Simulation summary

Er2NiSn6 in #65
functional: r2SCAN
remark: 4f levels left out
theoretical E_g: 0.00 eV

SbAsBr6 in #146
functional: HSE06
theoretical E_g: 3.33 eV

Ti2MoIr in #225
functional: r2SCAN
room-temperature resistivity: 19.0 μΩ cm

CoTe2 in #166
functional: r2SCAN+rVV10
average volume per atom: 23.0 Å^3/atom
observed: CoTe2 (Pnnm): volume 21.60 Å³/atom (diffraction)

TiO2 in #65
functional: r2SCAN
remark: without LO-TO splitting
top zone-centre optical mode: 896 1/cm
observed: TiO2 (P42/mnm): highest zone-centre phonon 828 cm⁻¹ (300 K, polarised Raman)

elpasolite K2NaAlF6, temperature: 300
functional: Boltzmann equation in PBEsol
average phonon linewidth-to-frequency ratio at 300 K from the Boltzmann transport equation with PBEsol: 13.7 %

CaThN2 in #141
functional: r2SCAN
m_e*: 0.42 mₑ

BaHgS2 in #26
functional: r2SCAN
total magnetic moment per atom: 0.00 μB/atom

Rb2Pt3Te4 in Fmmm
functional: r2SCAN+rVV10
D_calc: 7.54 g/cc
E_compound − E_competing phases: 32 meV per atom
cohesive energy E_c: 4.00 eV/atom

Rb2PtP2 in #63
functional: r2SCAN, of the electrons alone, at long wavelengths
birefringence Δn: 1.017
refractive index (RI): 2.647

Sr2SnN in #63
functional: rev-vdW-DF2
D_calc: 5.04 g/cc
E_compound − E_competing phases: 42 meV per atom
D(E_F): 0.25 per eV per atom

Na2PdCl4 in #123
functional: r2SCAN+rVV10
formation energy per atom: -1.50 eV/atom

YBi2O4Cl in #123
functional: r2SCAN
D_calc: 7.52 g/cc
cohesive energy E_c: 4.90 eV/atom

PtGaGe in #216
functional: r2SCAN
total solar absorptance of a smooth, flat surface: 35 %
Q_LSP (−ε′/ε″) at 300 nm: 0.61
300 nm reflectivity: 55 %
visible light transmission (VLT) at 10 nm film thickness: 30 %
reflectance contrast between polarisations at 300 nm: 0 points
E_p,mid/E_p,max of the three principal plasma energies: 1

Ra2SrCl6 in Immm
functional: r2SCAN+rVV10
formation energy per atom: -2.93 eV/atom

BiCl2F in P21/m
functional: r2SCAN
r2SCAN high-frequency relative permittivity: 4.61

LuMgPd in P-62m
functional: r2SCAN
formation energy per atom: -0.68 eV/atom

Re4Se3S5 in #1
functional: r2SCAN with spin-orbit coupling
E_g (r2SCAN+SOC): 1.03 eV

ScRh4PtP in #123
functional: r2SCAN
average volume per atom: 14.7 Å^3/atom

PbHg2F6 in #139
functional: r2SCAN
minimum optical vibrational frequency: 32 1/cm
width of the negative-permittivity region between 30 and 330 cm⁻¹: 161 1/cm

Ba5Cu42P10 in #123
functional: r2SCAN
total solar absorptance of a smooth, flat surface: 43 %
Q_LSP (−ε′/ε″) at 800 nm: 0.37
800 nm reflectivity: 57 %
visible light transmission (VLT) at 10 nm film thickness: 38 %
reflectance contrast between polarisations at 800 nm: 1 points
E_p,mid/E_p,max of the three principal plasma energies: 1

Nb2OsH2 in I4/mmm
functional: r2SCAN
formation energy per atom: -0.17 eV/atom

Ti2AlB2 in #166
functional: r2SCAN
D_calc: 3.97 g/cc
cohesive energy E_c: 5.84 eV/atom
D(E_F): 0.278 per eV per atom

chalcopyrite AgGaTe2
functional: HSE06+D3
average volume per atom: 29.3 Å^3/atom
observed: volume 29.51 Å³/atom (diffraction)

Na2AlSi in #129
functional: r2SCAN
average volume per atom: 24.8 Å^3/atom

La2NI3 in C2/c
functional: r2SCAN
formation energy per atom: -1.81 eV/atom

Na2HfSe3 in #12
functional: r2SCAN+rVV10
average volume per atom: 23.3 Å^3/atom

Li2Sn3 in P4/mmm
functional: r2SCAN, for the best-conducting or the mean polarisation
lowest plasmon energy (best-conducting or mean polarization): 13.34 eV

ScMg3Pt4 in #229
functional: r2SCAN
D_calc: 11.58 g/cc
E_compound − E_competing phases: 35 meV per atom
cohesive energy E_c: 4.98 eV/atom
D(E_F): 0.42 per eV per atom

TaO2Br in Cmcm
functional: r2SCAN+rVV10
E_compound − E_competing phases: -15 meV per atom

KF3 in I4/mcm
functional: HSE06
theoretical min. direct gap: 4.82 eV
D_calc: 2.41 g/cc

KCu2NbSe4 in #40
functional: r2SCAN, of the electrons alone, at long wavelengths
birefringence Δn: 0.219
refractive index (RI): 2.437